Relaxed structures from a DFT study of interstitial Ag in LiTaO3 (R3c)

They can include metastable forms and reference structures, such as a clean host or a free molecule. Learned potentials proposed many of the starting structures, and made any amorphous part.

A periodic cell (AgLi16O48Ta16, charge +1), relaxed in r2SCAN with forces of up to 0.21 eV/Å left:
81
Lattice="5.1374 -8.8982 0 -5.1374 -8.8982 0 -5.1374 -2.9661 -9.201" pbc="T T T"
Li -5.145 -11.889 -8.731
Ta -5.131 -14.854 -8.546
Ta -7.691 -10.432 -8.514
Ta -2.581 -10.441 -8.511
Ta -5.128 -5.974 -8.536
O -4.194 -19.545 -7.55
O -4.111 -16.164 -7.579
O -6.791 -15.087 -7.601
O -1.635 -15.051 -7.555
O -1.568 -11.763 -7.555
O -7.03 -8.885 -7.58
O -1.926 -8.91 -7.567
O -4.145 -7.313 -7.564
O -4.481 -4.448 -7.553
O -4.522 -13.336 -7.521
O -6.694 -11.735 -7.509
O -4.214 -10.647 -7.509
Li -5.119 -17.822 -7.098
Li -7.687 -13.408 -6.929
Li -2.599 -13.373 -6.932
Li -5.128 -8.956 -6.882
Ta -2.524 -16.339 -6.269
Ta -2.599 -7.454 -6.268
Ta 0.009 -11.943 -6.241
Ta -5.133 -11.908 -6.131
O -3.558 -17.683 -5.337
O -3.221 -14.846 -5.26
O -0.665 -10.38 -5.286
O -3.557 -8.772 -5.252
O -6.048 -7.653 -5.258
O -0.909 -7.602 -5.31
O -3.187 -5.914 -5.306
O -6.116 -13.264 -5.219
O -0.995 -13.241 -5.234
O -3.481 -12.131 -5.249
O -5.797 -10.378 -5.214
O -3.498 -3.217 -5.232
Li -2.593 -10.445 -4.595
Li -5.088 -5.988 -4.586
Li 0.015 -5.961 -4.585
Li -2.566 -1.509 -4.609
Ta -0.002 -8.879 -4.129
Ta -2.588 -13.463 -3.933
Ta -5.134 -8.921 -3.901
Ta -2.526 -4.525 -3.93
O 1.003 -13.839 -2.994
O -4.24 -13.64 -2.96
O -2.157 -11.855 -2.976
O 1.116 -10.02 -2.981
O 0.603 -7.425 -2.951
O -1.611 -18.011 -2.91
O -1.565 -14.722 -2.919
O -4.139 -10.229 -2.927
O -1.557 -9.17 -2.935
O -4.477 -7.444 -2.915
O -1.555 -5.838 -2.935
O -1.951 -2.963 -2.939
Ag 0.02 -11.904 -2.828
Li -5.119 -11.908 -2.339
Li -2.571 -7.463 -2.339
Li 2.554 -7.46 -2.325
Ta -0.001 -14.916 -1.573
Ta -2.583 -10.409 -1.61
Ta 2.608 -10.42 -1.611
Li 0.006 -8.928 -1.586
Ta 0.007 -5.97 -1.614
O -3.217 -8.877 -0.654
O -0.934 -7.389 -0.651
O -0.651 -4.439 -0.656
O -1.01 -16.243 -0.635
O -0.631 -13.38 -0.616
O -3.555 -11.742 -0.631
O 1.613 -11.713 -0.609
O -0.902 -10.502 -0.622
O 1.827 -8.901 -0.644
O -3.478 -6.191 -0.624
O 1.649 -6.188 -0.646
O -0.894 -1.706 -0.646
Li -2.545 -13.399 -0.019
Li -5.121 -8.934 -0.015
Li -2.584 -4.482 -0.027

A periodic cell (AgLi16O48Ta16, charge +3, atomic moments summing to 1.8 μB), relaxed in r2SCAN with forces of up to 0.26 eV/Å left:
81
Lattice="5.1374 -8.8982 0 -5.1374 -8.8982 0 -5.1374 -2.9661 -9.201" pbc="T T T"
Li -0.007 -11.895 -9.106
Li -5.152 -11.89 -8.723
Ta -7.702 -10.431 -8.483
Ta -2.611 -10.427 -8.481
Ta -5.159 -5.984 -8.506
Ta -5.156 -14.86 -8.398
O -6.83 -15.056 -7.558
O -1.68 -15.073 -7.552
O -1.583 -11.748 -7.551
O -7.056 -8.885 -7.553
O -1.959 -8.886 -7.557
O -4.209 -19.557 -7.541
O -4.162 -16.204 -7.539
O -4.513 -13.338 -7.483
O -6.695 -11.744 -7.502
O -4.235 -10.65 -7.478
O -4.172 -7.311 -7.536
O -4.516 -4.454 -7.538
Li -5.159 -17.874 -7.098
Li -5.156 -8.954 -6.964
Li -2.568 -13.371 -6.911
Li -2.6 -4.465 -6.894
Ta -2.549 -16.356 -6.235
Ta -0.017 -11.943 -6.212
Ta -2.648 -7.45 -6.236
Ta -5.152 -11.881 -6.098
O -3.57 -17.69 -5.276
O -0.687 -10.379 -5.277
O -0.947 -7.599 -5.288
O -3.238 -14.848 -5.242
O -6.148 -13.244 -5.2
O -1.037 -13.239 -5.238
O -3.518 -12.111 -5.184
O -5.839 -10.364 -5.184
O -3.588 -8.782 -5.226
O -6.066 -7.646 -5.228
O -3.23 -5.924 -5.244
O -3.526 -3.228 -5.221
Li -2.574 -10.457 -4.6
Li 2.506 -10.437 -4.621
Li -0.019 -5.955 -4.564
Li -5.135 -5.93 -4.603
Ta -0.063 -8.879 -4.134
Ta -2.603 -13.475 -3.932
Ta -5.158 -8.91 -3.94
Ta -2.542 -4.5 -3.923
O 0.899 -13.655 -2.968
O -1.991 -11.864 -2.969
O 0.993 -10.164 -2.957
O -1.654 -17.993 -2.905
O -1.572 -14.719 -2.915
O -4.238 -13.642 -2.939
O -4.166 -10.255 -2.94
O -1.601 -9.176 -2.929
O 0.57 -7.461 -2.928
O -4.48 -7.413 -2.927
O -1.598 -5.815 -2.914
O -1.99 -2.947 -2.92
Li -2.547 -7.458 -2.334
Li 2.498 -7.412 -2.322
Li -0.02 -3.054 -2.326
Ag -0.011 -11.896 -2.178
Ta -0.001 -14.992 -1.593
Ta -2.7 -10.385 -1.638
Ta 2.647 -10.351 -1.625
Li -0.015 -8.89 -1.586
Ta -0.021 -5.969 -1.594
O -0.648 -13.344 -0.652
O -0.909 -10.55 -0.663
O -1.029 -16.227 -0.615
O -3.59 -11.745 -0.639
O 1.549 -11.723 -0.645
O -3.237 -8.888 -0.632
O 1.798 -8.907 -0.636
O -0.967 -7.388 -0.639
O -3.502 -6.195 -0.621
O 1.624 -6.2 -0.638
O -0.667 -4.438 -0.644
O -0.929 -1.702 -0.616
Li 2.543 -4.501 -0.062
Li -2.591 -4.503 -0.039

A periodic cell (AgLi16O48Ta16, charge +2, atomic moments summing to 0.9 μB), relaxed in r2SCAN with forces of up to 0.26 eV/Å left:
81
Lattice="5.1374 -8.8982 0 -5.1374 -8.8982 0 -5.1374 -2.9661 -9.201" pbc="T T T"
Li -0.016 -11.895 -9.134
Li -5.173 -11.899 -8.713
Ta -5.18 -14.841 -8.465
Ta -7.712 -10.427 -8.486
Ta -2.612 -10.439 -8.488
Ta -5.152 -5.979 -8.514
O -4.143 -16.159 -7.561
O -6.83 -15.081 -7.569
O -7.059 -8.88 -7.556
O -1.956 -8.903 -7.556
O -4.216 -19.546 -7.53
O -1.667 -15.057 -7.548
O -4.519 -13.339 -7.491
O -1.589 -11.757 -7.543
O -6.713 -11.729 -7.484
O -4.241 -10.652 -7.488
O -4.176 -7.32 -7.545
O -4.511 -4.448 -7.539
Li -5.146 -17.834 -7.11
Li -2.594 -13.372 -6.904
Li -5.162 -8.963 -6.925
Li -2.584 -4.487 -6.906
Ta -2.546 -16.346 -6.244
Ta -0.016 -11.937 -6.211
Ta -2.643 -7.461 -6.248
Ta -5.156 -11.9 -6.101
O -3.585 -17.676 -5.3
O -0.69 -10.381 -5.26
O -0.946 -7.596 -5.293
O -3.222 -5.925 -5.284
O -3.229 -14.838 -5.239
O -6.143 -13.265 -5.21
O -1.019 -13.237 -5.22
O -3.509 -12.114 -5.198
O -5.834 -10.382 -5.185
O -3.585 -8.786 -5.226
O -6.069 -7.657 -5.234
O -3.53 -3.226 -5.206
Li -2.59 -10.457 -4.572
Li 2.514 -10.424 -4.609
Li -5.119 -5.964 -4.582
Li -0.006 -5.954 -4.574
Ta -0.058 -8.869 -4.127
Ta -2.6 -13.459 -3.926
Ta -5.144 -8.934 -3.912
Ta -2.557 -4.527 -3.917
O 0.965 -13.817 -2.986
O -2.013 -11.837 -2.979
O 1.016 -10.104 -2.972
O -1.662 -18.008 -2.915
O -1.576 -14.712 -2.91
O -4.229 -13.623 -2.929
O -4.151 -10.255 -2.925
O -1.588 -9.159 -2.908
O -4.505 -7.46 -2.892
O 0.585 -7.441 -2.933
O -1.564 -5.831 -2.926
O -1.994 -2.96 -2.923
Ag 0.009 -11.896 -2.343
Li -2.576 -7.448 -2.322
Li 2.517 -7.425 -2.322
Li -0.011 -3.031 -2.325
Ta -0.014 -14.958 -1.571
Ta -2.637 -10.377 -1.583
Ta 2.629 -10.367 -1.631
Li -0.014 -8.898 -1.573
Ta -0.02 -5.966 -1.597
O 1.52 -11.722 -0.695
O -1.04 -16.243 -0.621
O -0.659 -13.361 -0.634
O -3.583 -11.744 -0.633
O -3.262 -8.865 -0.634
O 1.793 -8.914 -0.633
O -0.969 -7.377 -0.635
O -3.508 -6.185 -0.604
O 1.623 -6.2 -0.635
O -0.672 -4.434 -0.646
O -0.935 -1.706 -0.621
O -0.971 -10.472 -0.543
Li 2.531 -13.381 -0.039
Li 2.553 -4.51 -0.043

A periodic cell (AgLi16O48Ta16, charge +5), relaxed in r2SCAN with forces of up to 0.33 eV/Å left:
81
Lattice="5.1374 -8.8982 0 -5.1374 -8.8982 0 -5.1374 -2.9661 -9.201" pbc="T T T"
Li 0.001 -11.894 -9.048
Li -5.073 -11.846 -8.7
Ta -7.678 -10.444 -8.463
Ta -2.598 -10.404 -8.457
Ta -5.172 -5.988 -8.484
Ta -5.155 -14.864 -8.291
O -1.706 -15.095 -7.55
O -1.565 -11.73 -7.551
O -4.187 -19.576 -7.536
O -4.191 -16.244 -7.506
O -6.84 -15.017 -7.512
O -6.654 -11.755 -7.494
O -7.054 -8.895 -7.526
O -1.959 -8.855 -7.543
O -4.174 -7.303 -7.509
O -4.526 -4.459 -7.531
O -4.471 -13.344 -7.446
O -4.21 -10.649 -7.439
Li -5.173 -17.932 -7.082
Li -5.15 -8.952 -7.019
Li -2.514 -13.368 -6.918
Li -2.619 -4.416 -6.906
Ta -2.554 -16.386 -6.22
Ta -0.011 -11.943 -6.202
Ta -2.67 -7.425 -6.214
Ta -5.126 -11.867 -6.07
O -0.679 -10.363 -5.293
O -0.962 -7.586 -5.255
O -3.567 -17.703 -5.219
O -3.231 -14.864 -5.214
O -6.133 -13.233 -5.164
O -1.046 -13.24 -5.248
O -5.843 -10.361 -5.161
O -3.59 -8.784 -5.209
O -6.064 -7.645 -5.217
O -3.252 -5.925 -5.177
O -3.511 -3.237 -5.226
O -3.505 -12.089 -5.114
Li -0.029 -14.82 -4.665
Li -2.546 -10.432 -4.675
Li -2.633 -1.567 -4.659
Li -0.013 -5.953 -4.526
Ta -0.104 -8.865 -4.135
Ta -5.155 -8.904 -3.975
Ta -2.589 -13.512 -3.946
Ta -2.514 -4.469 -3.925
O -1.676 -17.969 -2.907
O -1.538 -14.723 -2.915
O -4.202 -13.654 -2.916
O 0.861 -13.502 -2.894
O -1.839 -11.893 -2.911
O -4.19 -10.284 -2.944
O 0.894 -10.286 -2.888
O -1.625 -9.191 -2.929
O 0.564 -7.496 -2.907
O -4.455 -7.405 -2.931
O -1.601 -5.79 -2.893
O -1.997 -2.923 -2.907
Li -2.511 -7.451 -2.323
Li 2.479 -7.371 -2.313
Li -0.047 -3.098 -2.325
Ag -0.017 -11.898 -2.02
Ta -2.768 -10.385 -1.668
Ta 0.034 -15.048 -1.618
Ta 2.684 -10.289 -1.64
Li -0.051 -8.868 -1.571
Ta -0.018 -5.969 -1.575
O -0.642 -13.281 -0.697
O 1.486 -11.751 -0.689
O -0.873 -10.616 -0.711
O -1.015 -16.2 -0.596
O -3.602 -11.744 -0.632
O -3.205 -8.913 -0.612
O 1.795 -8.913 -0.614
O -0.958 -7.392 -0.626
O -3.492 -6.208 -0.615
O 1.631 -6.208 -0.627
O -0.661 -4.44 -0.635
O -0.957 -1.705 -0.59
Li -2.571 -4.535 -0.059
Li 2.494 -4.504 -0.092

A periodic cell (AgLi16O48Ta16, charge +4, atomic moments summing to 0.9 μB), relaxed in r2SCAN with forces of up to 0.29 eV/Å left:
81
Lattice="5.1374 -8.8982 0 -5.1374 -8.8982 0 -5.1374 -2.9661 -9.201" pbc="T T T"
Li -0.018 -11.89 -9.082
Li -5.127 -11.871 -8.715
Ta -7.693 -10.436 -8.473
Ta -2.608 -10.418 -8.477
Ta -5.169 -5.986 -8.5
Ta -5.169 -14.845 -8.356
O -1.695 -15.082 -7.557
O -1.574 -11.741 -7.559
O -1.957 -8.87 -7.566
O -4.2 -19.562 -7.538
O -4.175 -16.209 -7.541
O -6.839 -15.046 -7.547
O -4.48 -13.341 -7.468
O -6.677 -11.744 -7.497
O -4.225 -10.653 -7.466
O -7.061 -8.888 -7.542
O -4.177 -7.313 -7.536
O -4.524 -4.455 -7.545
Li -5.165 -17.894 -7.095
Li -5.158 -8.96 -6.992
Li -2.538 -13.366 -6.908
Li -2.61 -4.447 -6.9
Ta -2.55 -16.373 -6.23
Ta -0.013 -11.94 -6.212
Ta -2.665 -7.444 -6.24
Ta -5.137 -11.883 -6.085
O -3.575 -17.693 -5.25
O -0.684 -10.37 -5.289
O -0.959 -7.595 -5.281
O -3.229 -14.851 -5.231
O -6.134 -13.249 -5.2
O -1.039 -13.238 -5.248
O -5.841 -10.37 -5.175
O -3.592 -8.791 -5.227
O -6.064 -7.653 -5.23
O -3.234 -5.929 -5.237
O -3.517 -3.239 -5.23
O -3.507 -12.096 -5.144
Li 2.497 -10.457 -4.647
Li -2.555 -10.448 -4.614
Li -0.011 -5.954 -4.555
Li -5.139 -5.926 -4.625
Ta -0.095 -8.865 -4.141
Ta -5.147 -8.924 -3.966
Ta -2.588 -13.496 -3.944
Ta -2.535 -4.494 -3.927
O 0.914 -13.655 -2.959
O -1.678 -17.986 -2.926
O -1.553 -14.725 -2.928
O -4.205 -13.64 -2.925
O -1.869 -11.868 -2.939
O -4.163 -10.272 -2.949
O 0.912 -10.249 -2.925
O -1.616 -9.177 -2.927
O 0.573 -7.483 -2.924
O -4.47 -7.433 -2.926
O -1.579 -5.81 -2.921
O -1.996 -2.937 -2.927
Li -2.528 -7.448 -2.331
Li 2.492 -7.387 -2.323
Li -0.026 -3.075 -2.329
Ag -0.017 -11.886 -2.095
Ta 2.667 -10.311 -1.657
Ta 0.026 -15.027 -1.627
Ta -2.724 -10.369 -1.628
Li -0.034 -8.882 -1.577
Ta -0.021 -5.968 -1.592
O -0.647 -13.279 -0.73
O 1.477 -11.738 -0.727
O -1.028 -16.207 -0.615
O -3.602 -11.741 -0.646
O -0.939 -10.52 -0.605
O -3.25 -8.882 -0.626
O 1.795 -8.916 -0.637
O -0.971 -7.383 -0.638
O -3.501 -6.196 -0.617
O 1.624 -6.208 -0.64
O -0.669 -4.437 -0.648
O -0.958 -1.708 -0.61
Li -2.591 -4.513 -0.065
Li 2.522 -4.501 -0.086

A periodic cell (AgLi16O48Ta16, charge +2, atomic moments summing to 0.9 μB), relaxed in r2SCAN with forces of up to 0.30 eV/Å left:
81
Lattice="5.1374 -8.8982 0 -5.1374 -8.8982 0 -5.1374 -2.9661 -9.201" pbc="T T T"
Li -7.726 -7.5 -9.165
Li -5.151 -3.036 -9.164
Ta -5.125 -14.888 -8.56
Ta -2.6 -10.472 -8.516
Ta -5.221 -5.981 -8.522
Ta -7.772 -10.441 -8.399
O -6.822 -14.982 -7.585
O -4.532 -13.346 -7.583
O -4.174 -7.305 -7.571
O -4.264 -19.554 -7.473
O -4.188 -16.199 -7.511
O -1.697 -15.115 -7.517
O -6.764 -11.798 -7.473
O -1.611 -11.767 -7.492
O -7.083 -8.93 -7.476
O -1.945 -8.904 -7.537
O -4.554 -4.469 -7.519
O -4.202 -10.642 -7.449
Li -2.637 -13.416 -6.87
Li -5.177 -8.924 -6.888
Li -2.668 -4.473 -6.873
Li -0.03 -8.983 -6.838
Ta -2.542 -7.36 -6.423
Ta -2.635 -16.381 -6.178
Ta -5.242 -12 -6.241
Ta -0.04 -11.994 -6.178
O -3.524 -12.389 -5.301
O -3.647 -17.714 -5.227
O -3.251 -14.908 -5.158
O -6.161 -13.264 -5.179
O -1.023 -13.277 -5.174
O -5.695 -10.408 -5.205
O -0.673 -10.408 -5.224
O -3.619 -8.526 -5.186
O -6.114 -7.687 -5.198
O -1.026 -7.683 -5.214
O -3.196 -5.931 -5.226
O -3.526 -3.245 -5.21
Ag -2.885 -10.444 -5.086
Li 2.511 -10.451 -4.596
Li -5.141 -6 -4.637
Li -0.024 -6.006 -4.564
Ta -0.042 -8.95 -3.876
Ta -5.248 -8.916 -3.859
Li -2.632 -7.418 -3.862
Ta -2.62 -4.494 -3.868
Ta -2.587 -13.485 -3.822
O -1.719 -18.029 -2.906
O -1.585 -14.801 -2.883
O -4.259 -13.637 -2.895
O 0.888 -13.624 -2.899
O -1.98 -11.924 -2.886
O -4.185 -10.25 -2.935
O 0.947 -10.276 -2.911
O -1.714 -9.038 -2.888
O -4.427 -7.436 -2.899
O 0.592 -7.425 -2.918
O -1.669 -5.906 -2.91
O -1.952 -2.956 -2.934
Li -0.067 -11.93 -2.324
Li 2.486 -7.471 -2.259
Li -0.017 -3.03 -2.299
Li -2.574 -7.507 -1.801
Ta -0.019 -14.912 -1.567
Ta -2.608 -10.436 -1.609
Ta 2.521 -10.448 -1.597
Ta -0.062 -6.009 -1.569
O -0.941 -10.658 -0.68
O -1.022 -16.236 -0.603
O -0.677 -13.379 -0.62
O 1.549 -11.794 -0.636
O -3.638 -11.731 -0.646
O -3.224 -8.92 -0.573
O 1.878 -8.914 -0.618
O -1.049 -7.313 -0.565
O -3.522 -6.224 -0.562
O 1.589 -6.223 -0.616
O -0.702 -4.455 -0.639
O -0.977 -1.728 -0.617
Li -2.636 -13.401 -0.215
Li -0.055 -8.977 -0.069

A periodic cell (AgLi38O114Ta38, charge +1), relaxed in r2SCAN:
191
Lattice="7.706 10.3812 4.6005 12.8434 -1.483 -4.6005 -5.1374 11.8642 -4.6005" pbc="T T T"
Li 7.707 10.379 -9.168
O 8.345 8.936 -7.524
O 6.122 10.521 -7.534
O 8.597 11.641 -7.548
Li 5.111 8.896 -6.875
Li 10.252 8.88 -6.871
Li 7.691 13.329 -6.871
Ta 10.252 5.918 -6.188
Ta 7.687 10.374 -6.19
Ta 10.257 14.809 -6.164
Ta 2.561 10.372 -6.099
O 11.904 5.69 -5.263
O 12.166 2.985 -5.243
O 9.253 4.59 -5.237
O 6.781 5.721 -5.225
O 4.494 7.463 -5.218
O 9.632 7.459 -5.222
O 1.57 9.037 -5.184
O 6.699 9.048 -5.223
O 11.846 9.06 -5.22
O -0.922 10.163 -5.224
O 4.219 10.178 -5.193
O 9.345 10.18 -5.241
O 1.902 11.908 -5.191
O 7.05 11.904 -5.229
O 12.188 11.911 -5.23
O 4.118 13.501 -5.228
O 9.265 13.472 -5.224
O 6.782 14.613 -5.236
O 11.908 14.619 -5.21
O 9.622 16.336 -5.185
O 11.878 17.978 -5.171
Li 10.24 2.943 -4.573
Li 2.571 7.397 -4.573
Li 7.705 7.404 -4.576
Li 12.795 7.378 -4.573
Li -0.019 11.859 -4.579
Li 5.131 11.868 -4.575
Li 10.269 11.855 -4.566
Li 7.705 16.303 -4.563
Li 12.836 16.314 -4.569
Ta 10.258 -0.01 -3.882
Ta 7.702 4.445 -3.878
Ta 12.785 4.385 -3.919
Ta -0.025 8.885 -3.873
Ta 5.152 8.883 -3.872
Ta 10.259 8.915 -3.896
Ta -2.599 13.342 -3.899
Ta 7.713 13.341 -3.892
Ta 2.558 13.366 -3.874
Ta 12.834 13.352 -3.878
Ta 10.275 17.801 -3.895
Ta 15.407 17.789 -3.878
O 11.146 4.201 -2.954
O 13.234 5.995 -2.966
O 8.626 -0.226 -2.888
O 5.796 1.527 -2.947
O 10.903 1.508 -2.924
O 3.569 3.113 -2.935
O 8.691 3.113 -2.921
O 13.831 3.132 -2.908
O 6.052 4.235 -2.94
O 3.205 5.971 -2.927
O 8.357 5.979 -2.931
O 0.99 7.562 -2.92
O 6.142 7.56 -2.914
O 11.253 7.637 -2.891
O -1.672 8.684 -2.927
O 3.491 8.674 -2.927
O 8.611 8.7 -2.931
O 13.851 8.674 -2.905
O 0.631 10.426 -2.931
O 5.794 10.428 -2.934
O 16 10.426 -2.939
O 10.913 10.451 -2.949
O -1.585 11.995 -2.94
O 3.575 12.033 -2.944
O 8.702 12.024 -2.918
O 13.826 12.021 -2.915
O 6.051 13.15 -2.938
O 11.185 13.149 -2.925
O 16.329 13.127 -2.929
O 0.897 13.157 -2.939
O -1.956 14.809 -2.885
O 3.224 14.881 -2.919
O 8.345 14.871 -2.929
O 13.48 14.878 -2.923
O 1.048 16.455 -2.949
O 6.137 16.469 -2.922
O 11.271 16.495 -2.918
O 16.399 16.459 -2.93
O 3.493 17.599 -2.92
O 8.623 17.589 -2.932
O 13.763 17.589 -2.921
O 10.889 19.327 -2.882
Ag 15.421 5.925 -2.795
Li 2.573 10.391 -2.439
Li 7.707 1.469 -2.264
Li -0.02 5.919 -2.286
Li 5.14 5.913 -2.292
Li 10.285 5.926 -2.277
Li 7.707 10.383 -2.266
Li 12.827 10.379 -2.307
Li -0.011 14.843 -2.27
Li 5.139 14.837 -2.269
Li 10.27 14.839 -2.272
Li 15.399 14.822 -2.269
Li 7.709 19.272 -2.279
Ta -0.01 2.929 -1.602
Ta 5.142 2.944 -1.6
Ta 10.262 2.954 -1.58
Ta 2.567 7.378 -1.613
Ta 7.728 7.424 -1.593
Ta 12.825 7.426 -1.572
Ta 18.006 7.411 -1.576
Li 15.419 8.911 -1.569
Ta -0.064 11.88 -1.629
Ta 5.165 11.891 -1.62
Ta 10.285 11.861 -1.588
Ta 15.405 11.878 -1.591
Ta 2.57 16.317 -1.576
Ta 7.709 16.314 -1.589
Ta 12.84 16.314 -1.578
Ta 5.136 20.745 -1.581
O 4.52 4.498 -0.672
O 1.893 8.938 -0.652
O 4.137 10.531 -0.706
O 1.649 11.724 -0.69
O 1.914 0.037 -0.642
O 4.122 1.642 -0.629
O 1.635 2.757 -0.621
O 6.787 2.754 -0.635
O 9.641 4.496 -0.624
O 1.558 6.083 -0.616
O 6.73 6.076 -0.635
O 11.86 6.1 -0.603
O 4.206 7.202 -0.618
O 9.364 7.205 -0.631
O 14.504 7.333 -0.586
O 7.063 8.938 -0.617
O 17.236 8.932 -0.619
O 12.177 8.963 -0.635
O 9.286 10.537 -0.631
O 14.47 10.453 -0.636
O 19.526 10.52 -0.634
O 17.049 11.645 -0.627
O 6.786 11.65 -0.629
O 11.944 11.654 -0.638
O 4.488 13.388 -0.632
O 9.628 13.39 -0.626
O 14.752 13.384 -0.624
O 1.557 15.002 -0.619
O 6.7 14.986 -0.629
O 11.831 14.991 -0.626
O 4.217 16.101 -0.625
O 9.349 16.099 -0.624
O 7.06 17.84 -0.625
O 1.915 17.856 -0.638
O 4.133 19.431 -0.623
O 1.661 20.579 -0.623
Li 2.608 4.428 0.036
Li 7.732 4.433 0.025
Li 5.136 8.912 0.023
Li 10.274 8.894 0.035
Li 7.704 13.342 0.022
Li 2.565 13.39 0.027
Li 12.837 13.351 0.024
Li 5.132 17.786 0.027
Li 15.4 8.903 0.486
Ta 2.546 10.447 0.5
Ta 5.199 5.9 0.672
Ta 10.274 5.928 0.726
Ta 7.721 10.371 0.714
Ta 12.841 10.374 0.713
Ta 5.141 14.823 0.707
Ta 10.262 14.806 0.709
O 3.584 5.475 1.621
O 5.744 7.46 1.681
O 10.927 7.461 1.673
O 8.725 9.045 1.662
O 13.847 9.074 1.714
O 3.672 9.306 1.651
O 6.114 10.193 1.716
O 11.212 10.169 1.676
O 8.369 11.913 1.667
O 6.138 13.49 1.661
O 8.618 14.616 1.677
O 5.768 16.353 1.664
Li 7.705 7.416 2.33
Li 5.118 11.858 2.292
Li 10.282 11.852 2.329
